Simulation summary

Q: What does HSE06 give for AuIn5 in P4/mmm, no. 123 (remark: without LO-TO splitting)?
A: The highest Γ-point phonon frequency is 105 1/cm.

Task: estimate the PBEsol result for ZrGeO4 in Cmmm (at 6 GPa) (remark: without LO-TO splitting).
Answer: highest Γ-point phonon frequency 814 1/cm
Experimentally, ZrGeO4 (I41/a) at ambient pressure has a highest zone-centre phonon of 802 cm⁻¹ (powder, Raman spectroscopy).

Task: estimate the PBEsol result for Ti5Pd in Cmmm, no. 65 (remark: without LO-TO splitting).
Answer: highest Γ-point phonon frequency 274 1/cm

Q: What does PBEsol give for ZrAgIn in P63/mmc, no. 194 (remark: without LO-TO splitting)?
A: The highest Γ-point phonon frequency is 206 1/cm.

Q: What does HSEsol give for ZrMg2Ga in I4/mmm, no. 139 (remark: without LO-TO splitting)?
A: The highest Γ-point phonon frequency is 316 1/cm.

Task: estimate the MACE-MPA-0+D3(BJ) (machine-learned potential) result for TeCl3 in Cm, no. 8 (2 GPa) (remark: without LO-TO splitting).
Answer: highest Γ-point phonon frequency 300 1/cm

Task: estimate the r2SCAN result for Co3Al2Ge2 in Immm, no. 71 (remark: without LO-TO splitting).
Answer: highest Γ-point phonon frequency 390 1/cm

Task: estimate the PBEsol result for SrMgPdGe2 in I-4m2, no. 119 ([100]–[001] shear strain: +3%) (remark: without LO-TO splitting).
Answer: highest Γ-point phonon frequency 283 1/cm